Computed values

- brownmillerite Ba$_2$In$_2$O$_5$, biaxially strained by -0.5% in the (001) plane: PET-OMat-S (machine-learned potential) cell volume per atom 17.6 Å^3/atom; vs lab value: unstrained Ba2In2O5 (Ima2): volume 16.97 Å³/atom (diffraction)
- chalcopyrite MgSiN$_2$, biaxially strained by -1.2% in the (001) plane: LAK cell volume per atom 10.5 Å^3/atom
- B6As (R-3m): DFT-PBEsol cell volume per atom 9.2 Å^3/atom
- Mg3CdZn3O7 (R3m), -2.4% biaxial strain in the (0001) plane: DFT-PBEsol cell volume per atom 12.1 Å^3/atom
- LaGeTaO6 (P42nm): DFT-PBEsol cell volume per atom 12.6 Å^3/atom
- GaFe (Pm$\bar{3}$m): DFT-PBEsol cell volume per atom 11.6 Å^3/atom; vs lab value: GaFe (R-3m): volume 13.33 Å³/atom (diffraction)
- TaMoN$_2$ (Pmm2), Pmm2 ordering, 33% unlike pairs: DFT-PBEsol cell volume per atom 10.3 Å^3/atom
- TaW$_6$ (C2/m): DFT-PBEsol cell volume per atom 15.9 Å^3/atom